Simulation summary

optB88-vdW predicts that MoTeSe (space group R3m, No. 160) has a formation energy of -0.40 eV/atom. GGA-PBE predicts that CuGaSeS (space group I2_12_12_1, No. 24) (3:3 superlattice) has a density of 4.863 g/cm³, a mean distance to the nearest neighbour of 2.363 Å, a lattice constant a of 5.516 Å, a lattice constant b of 5.528 Å, a lattice constant c of 32.83 Å and a mean distance from Se to its 4 nearest neighbours of 2.436 Å. GGA-PBEsol gives NaAgO (space group P-42m) (2 + 2 superlattice) an electron effective mass of 0.42 m_e. r²SCAN+rVV10 predicts that MnCdPI (space group P3m1) has a magnetic moment of 1.12 μB/atom. LDA predicts that MoWGe2Si2 (space group C2/m, No. 12) (2:2 superlattice) has a density of 9.572 g/cm³, a mean distance to the nearest neighbour of 2.610 Å, a lattice constant a of 7.961 Å, a lattice constant b of 4.580 Å, a lattice constant c of 9.158 Å and a β of the conventional cell of 90.00 °. GGA-PBE gives FeCoNi2B4 (space group Pmm2, No. 25) (1:1 superlattice) (remark: doubtful: it includes the strain energy of another functional's geometry) a formation energy of -0.27 eV/atom. Experiment gives GaAs (F-43m) a hole mass of 0.51 m_e (300 K). GLLB-SC gives wurtzite GaAs a hole mass (harmonic mean over directions) of 0.130 m_e. PET-MAD-S 1.6 (machine-learned potential) predicts that Cs2SnGeBr6 (space group P4/mmm, No. 123) (1:1 superlattice) has a volume of 36.9 Å³/atom. RPBE predicts that Mg3In3Ge2 (space group Pm, No. 6) has a density of states within about 0.4 eV of the Fermi level of 0.396 states/eV per atom. As measured, FeB (FeB type, Pnma) has a saturation moment per atom of 0.56 μB (bulk magnetic measurements). r²SCAN gives FeB (space group Cmcm) a magnetic moment of 0.93 μB/atom. LDA predicts that a 2D sheet of GeBiSbTe4 (remark: doubtful: it includes the strain energy of another functional's geometry) has a formation energy of -0.06 eV/atom. GGA-PBE gives HfMoN2 (space group P-3m1, No. 164) a formation energy of -0.79 eV/atom. PET-OMat-S+D3(BJ) (machine-learned potential) gives SbAsS2I2 (space group P2_1/m, No. 11) (2:2 superlattice) a volume of 27.9 Å³/atom. TPSS gives TiSi2C3 (space group P6_3mc, No. 186) a volume of 11.3 Å³/atom. GGA-PBEsol predicts that HfZrN (space group Cmmm, No. 65) (1:1 superlattice) has a mean distance from Zr to its 3 nearest neighbours of 2.247 Å. PW91 predicts that NbMoN2 (space group P-3m1) has a formation energy of -0.76 eV/atom. SevenNet-0 (machine-learned potential) gives PdIrCo4Pt2 (space group P2/c, No. 13) (2:2 superlattice) a formation energy of 0.01 eV/atom. GGA-PBE gives Zn4S2TeSe (space group P-4m2) (3 + 3 superlattice) (remark: doubtful: it includes the strain energy of another functional's geometry) a formation energy of -0.69 eV/atom. GGA-PBE predicts that SnPbSeS (space group P4/mmm) has a volume of 27.5 Å³/atom. GGA-PBEsol gives In2Al2P2BiSb (space group Pc, No. 7) (2:2 superlattice) (remark: doubtful: it includes the strain energy of another functional's geometry) a formation energy of -0.06 eV/atom. PBE+D3 gives a 2D sheet of CdCl2 an ionization potential of 8.01 eV. r²SCAN gives InAlSb2 (space group R3m) a volume of 32.3 Å³/atom. GGA-PBE predicts that LaGdPt2Bi2 (space group P-4m2, No. 115) (1:1 superlattice) has a magnetic moment of 1.17 μB/atom. GGA-PBE predicts that cubic CsSnBr3 (space group Pm-3m) has a volume of 40.7 Å³/atom. LDA predicts that Pd2GeSi (space group Pmc2_1, No. 26) (remark: doubtful: it includes the strain energy of another functional's geometry) has a formation energy of -0.53 eV/atom. HSE06@PBE predicts that a 2D sheet of InS (bilayer, parallel stacking, S over In) has a calculated smallest direct gap of 2.169 eV. Experimentally, Pt (Fm-3m) has a volume of 15.08 Å³/atom (diffraction). MACE-MPA-0 (machine-learned potential) predicts that Pt (space group Fm-3m) has a volume of 15.7 Å³/atom. GLLB-SC predicts that HfZrCl8 (space group P-1, No. 2) (2:2 superlattice) (remark: doubtful) has an electron effective mass of 3.91 m_e. HSE06 predicts that a 2D sheet of Bi2Te2Se (two monolayers stacked with a 180° twist, tellurium above tellurium) has an electron affinity of 4.39 eV. MACE-MPA-0 (machine-learned potential) predicts that Sc2TaNbO8 (space group Cmmm, No. 65) (1:1 superlattice) has a bulk modulus of 180 GPa. LDA predicts that a sheet of SbGaSe2S (two layers, turned 180°, Se over Sb) (remark: doubtful) has an electron affinity of 4.95 eV. GGA-PBE gives Ru2Pt2GeSi3 (space group Pm, No. 6) a mean distance from Pt to its 6 nearest neighbours of 2.562 Å.